DFT results

With PBE+D3(BJ), we obtain for B2LiNaO4 in No. 82 (uniaxial strain ε = -1.2% along [110]) (remark: doubtful: the cell isn't fully relaxed) a volume of 8 Å³/atom.
With DFT (PBE), we obtain for CoCu in No. 187 a volume of 11 Å³/atom.
With DFT (PBEsol), we obtain for NbPb2Si2Ti3 in No. 47 (P = 16 GPa) a volume of 16 Å³/atom.
Calculations on CuPt-ordered In0.5Ga0.5Sb with WC yield a volume of 32 Å³/atom.
With MACE-MPA-0 (machine-learned potential), we obtain for Cr2NiSe4 in No. 227 (uniaxial strain ε = -0.75% along [001]) a volume of 19 Å³/atom.
Calculations on Ge4Hf3Sn in No. 156 with PET-MAD-S 1.6 (machine-learned potential) yield a volume of 27 Å³/atom.
Calculations on AgAl4Cu2Ni in No. 47 ((001) in-plane biaxial strain of +1.5%) with DFT (PBE) yield a volume of 14 Å³/atom.
With PBE+D3(BJ), we obtain for Al3As2Sb in No. 156 a volume of 25 Å³/atom.
Calculations on AlB3N4 in P-43m (+3% uniaxial strain along [111]) with PBEsol+D3(BJ) yield a volume of 7 Å³/atom.
Calculations on Ge2As2Te5 in P3m1 with rVV10 yield a volume of 29 Å³/atom.
Calculations on γ-TiAl in P4/mmm (+1% uniaxial strain along [100]) with EAM (force field) yield a volume of 17 Å³/atom.
With CHGNet 0.3.0 (machine-learned potential), we obtain for Co5Fe6Ni in No. 65 ((001) in-plane biaxial strain of -1%) (remark: doubtful: it relaxed to a cell whose proportions differ from the given one's by over 8%) a volume of 11 Å³/atom.
Calculations on HfN3TaV in No. 156 with PET-OMat-S (machine-learned potential) yield a volume of 10 Å³/atom.
With PET-OMAD-S (machine-learned potential), we obtain for CoSiV in No. 62 ((001) in-plane biaxial strain of +3%) a volume of 12 Å³/atom. As measured, unstrained CoSiV (Pnma) has a volume of 12.23 Å³/atom (293 K, diffraction).
With PET-OMat-S (machine-learned potential), we obtain for ClCo2N in No. 115 a volume of 13 Å³/atom.
Calculations on CdO6Sn5 in No. 8 (uniaxial strain ε = +0.75% along [100]) with PBE+D3(BJ) yield a volume of 17 Å³/atom.
With PBE+D3(BJ), we obtain for AuSn3 in No. 225 a volume of 24 Å³/atom.
With DFT (PBEsol), we obtain for Li3Al2Bi2 in C2/m a volume of 23 Å³/atom.
With PET-OMat-S (machine-learned potential), we obtain for MnFeNi2 in Imm2 (+1% biaxial strain in the (100) plane) a volume of 11 Å³/atom.
Calculations on S3W in No. 129 with DFT (PBE) yield a volume of 33 Å³/atom.
With r2SCAN meta-GGA, we obtain for Cd2AsCl in R-3m a volume of 24 Å³/atom.
Calculations on O6SnSr2Zr in No. 123 with SevenNet-l3i5 (machine-learned potential) yield a volume of 14 Å³/atom.
With DFT (PBEsol), we obtain for L12 FePt3 in No. 221 (remark: not the ground state) a volume of 14 Å³/atom. As measured, it has a volume of 14.42 Å³/atom (diffraction).
Calculations on Ge2SSe in Pmc21 (+3% biaxial strain in the (001) plane) with DFT-LDA yield a volume of 21 Å³/atom.